{"formula": "Cu2ZnI4", "sg": "I-42m", "case": "-1% uniaxial strain along [100]", "experiment": "Cu2ZnI4 (I-42m): band gap 3.1 eV (film, optical absorption)", "xc": "HSE06 hybrid DFT", "calculated energy gap [eV]": 3.07}
{"formula": "ZnCrO3", "sg": "R-3", "xc": "DFT (PBEsol)", "E_form [eV/atom]": -1.71}
{"formula": "monoclinic BiSbTe₂I₂", "sg": "Pm", "xc": "GLLB-SC", "reciprocal of the direction-averaged inverse hole effective mass [m_e]": 0.756}
{"formula": "cubic CaF₂", "sg": "Fm3̄m", "case": "+1.12% shear strain between [001] and [110]", "experiment": "unstrained CaF2 (Fm-3m): thermal conductivity 9.71 W/(m K) (298 K)", "xc": "PET-OMAD-S (machine-learned potential)", "Tr(κL)/3 at room temperature [W m⁻¹ K⁻¹]": 8.828, "isotopically pure lattice thermal conductivity κ_pure at room temperature, averaged over x, y and z [W m⁻¹ K⁻¹]": 8.870}
{"formula": "rock-salt SrO", "sg": "Fm3̄m", "case": "-1.6% biaxial strain in the (001) plane", "xc": "DFT-LDA", "strain energy Es [meV atom⁻¹]": 6.935, "⟨σ∥⟩ (tension positive) [GPa]": -4.224}
{"formula": "trigonal Pb₂GeSe₂Te", "sg": "P3m1", "case": "on the lattice of Pb2SnSe2Te", "xc": "DFT (PBEsol)", "calculated min. direct gap [eV]": 0.568}
{"formula": "monoclinic ZnCdMgS₃", "sg": "Cm", "xc": "r²SCAN+D3(BJ)", "reciprocal of the direction-averaged inverse hole effective mass [m_e]": 0.537}
{"formula": "monoclinic Al₃In₄P₆Sb", "sg": "Cm", "xc": "HSE06 hybrid DFT", "calculated min. direct gap [eV]": 1.800}
{"formula": "monoclinic AgNCO", "sg": "P2₁/m", "case": "-1.5% uniaxial strain along [100]", "xc": "PET-MAD-S 1.6+D3(BJ) (machine-learned potential)", "strain energy Es [meV atom⁻¹]": 0.295, "uniaxial stress (+ tensile, − compressive) [GPa]": -0.449}
{"formula": "rhombohedral AlGa₃BN₅", "sg": "R3m", "xc": "HSE06 hybrid DFT", "electron band mass [m_e]": 0.28}
{"formula": "GeSn2S2Se4", "sg": "P3m1", "case": "on the lattice of NbSn2S2Se4", "xc": "TASK", "calculated energy gap [eV]": 0.59}
{"formula": "cubic Sr₃PBr₃", "sg": "Pm3̄m", "xc": "r2SCAN meta-GGA", "reciprocal of the direction-averaged inverse hole effective mass [m_e]": 0.454}
{"formula": "orthorhombic Zn₃Pd₃Sc₄Mg₂", "sg": "Imm2", "xc": "HSE06 hybrid DFT", "remark": "doubtful: it includes the strain energy of another functional's geometry", "ΔH_mix relative to Sc₂PdZn (Fm3̄m) and Mg₂PdZn (Fm3̄m) [meV atom⁻¹]": -11.15}
{"formula": "wurtzite-derived Mg₂PN₃", "xc": "r²SCAN+D3(BJ)", "E_form [eV/atom]": -1.19}
{"formula": "monoclinic Sn₂CdZnP₂As₂", "sg": "C2", "case": "+2% uniaxial strain along [001]", "xc": "MS1", "calculated min. direct gap [eV]": 0.329}
{"formula": "hexagonal ordered W₀.₇₅Mo₀.₂₅N", "sg": "P6̄m2", "xc": "PET-OMAD-S (machine-learned potential)", "volume per atom [Å3/atom]": 10.0}
{"formula": "In2AlGaB2As6", "sg": "P1", "case": "on the lattice of In2AlGaB2P6", "xc": "PET-OMat-S (machine-learned potential)", "lowest ω_opt(Γ) (< 0 if imaginary) [1/cm]": 44.24}
{"formula": "Mo5Pt", "sg": "Cmmm", "xc": "DFT (PBEsol)", "volume per atom [Å3/atom]": 15.3}
{"formula": "LiYSSe", "sg": "R3m", "xc": "PET-OMat-S (machine-learned potential)", "remark": "without LO-TO splitting", "highest-frequency Γ mode without LO–TO splitting [1/cm]": 286}
{"formula": "tetragonal NiPt₂CoFe₂", "sg": "P4mm", "xc": "MS1", "remark": "doubtful: it includes the strain energy of another functional's geometry", "E_form [eV/atom]": -0.21}
{"formula": "Hf3TeSe5", "sg": "P31m", "xc": "rVV10", "lowest ω_opt(Γ) (< 0 if imaginary) [1/cm]": 50.58}
{"formula": "trigonal Ag₂NaCsSe₂", "sg": "P3̄m1", "xc": "HSE06 hybrid DFT", "E_form [eV/atom]": -0.76}
{"formula": "Na3Ag2AuC6", "sg": "C2/m", "xc": "MACE-MPA-0 (machine-learned potential)", "speed of sound (shear waves, polycrystal) [km/s]": 2.066, "Debye temperature ΘD from the average sound velocity [K]": 257.4}
{"formula": "AlGa2P2Sb", "sg": "Cm", "xc": "r2SCAN meta-GGA", "remark": "without LO-TO splitting", "highest-frequency Γ mode without LO–TO splitting [1/cm]": 428}
{"formula": "Mg3Sc4Ru", "sg": "P4/mmm", "xc": "DFT (PBEsol)", "bulk elastic modulus [GPa]": 61}
{"formula": "hexagonal perovskite NiBaO₃", "case": "-0.75% biaxial strain in the (10-10) plane", "xc": "r2SCAN meta-GGA", "strain energy Es [meV atom⁻¹]": 1.098, "⟨σ∥⟩ (tension positive) [GPa]": -1.796}
{"formula": "tetragonal Pt₃YP", "sg": "P4mm", "case": "-3% biaxial strain in the (001) plane, other dimensions held", "xc": "DFT (PBEsol)", "electronic DOS in a window of about ±0.2 eV centered on the Fermi energy [states/eV per atom]": 0.388, "strain energy Es [meV atom⁻¹]": 43.55, "⟨σ∥⟩ (tension positive) [GPa]": -14.79}
{"formula": "tetragonal InBaLiSb₂", "sg": "I4̄m2", "xc": "r2SCAN meta-GGA", "E_form [eV/atom]": -0.84}
{"formula": "rhombohedral PdNi", "sg": "R3̄m", "xc": "PET-OMat-S (machine-learned potential)", "lowest ω_opt(Γ) (< 0 if imaginary) [1/cm]": 76.98}
{"formula": "monoclinic HfCs₂Cl₄Br₂", "sg": "C2/m", "xc": "HSE06 hybrid DFT", "calculated energy gap [eV]": 4.97}
{"formula": "HfZr3Ag2", "sg": "P4mm", "xc": "DFT (PBEsol)", "lowest ω_opt(Γ) (< 0 if imaginary) [1/cm]": 70.43}
{"formula": "hexagonal Hf₂Se", "sg": "P6₃/mmc", "xc": "DFT (PBEsol)", "remark": "without LO-TO splitting", "highest-frequency Γ mode without LO–TO splitting [1/cm]": 217}